Computed values

In the lab, ZnTe (P63mc) shows a volume of 27.59 Å³/atom (diffraction).
Q: What does DFT-r2SCAN give for wurtzite ZnTe in P63mc?
A: The V/N is 29 Å^3/atom.

Task: estimate the DFT-HSE06 result for LaPd2 in Fd-3m, #227.
Answer: calculated band gap E_g 0.0 eV

When SbSeBr (SbSI type, Pnma) is measured, the band gap is 1.84 eV.
Q: What does HSE06+D3(BJ) give for antimony selenide bromide in R3m, #160?
A: The calculated band gap E_g is 1.3 eV.

Q: What does DFT-r2SCAN give for HfO2 in P42/nmc?
A: The maximum zone-centre vibrational frequency of the computational cell is 675.9 cm^-1.

Task: estimate the SevenNet-l3i5 (machine-learned potential) result for CsBiSTe in R3m, #160.
Answer: C44 12.29 GPa, Hill-averaged Poisson ratio 0.320, longitudinal wave velocity of the polycrystalline aggregate 2.644 km s⁻¹, S-wave velocity of the polycrystalline material 1.360 km s⁻¹ and θ_D from elastic constants 136.5 K

Task: estimate the DFT-PBEsol result for WMoIrCo in Pmmm.
Answer: E_f -0.1 eV per atom

Task: estimate the rVV10 result for FePd2Pt in P4/mmm.
Answer: magnetic moment 1.1 μB per atom

Task: estimate the DFT-r2SCAN result for Ag6SbAsO8 in P23, #195 (remark: doubtful: the cell and its end members may not have kept one structure).
Answer: mixing energy relative to Ag3AsO4 and Ag3SbO4 in the P-43n structure 4.493 meV per atom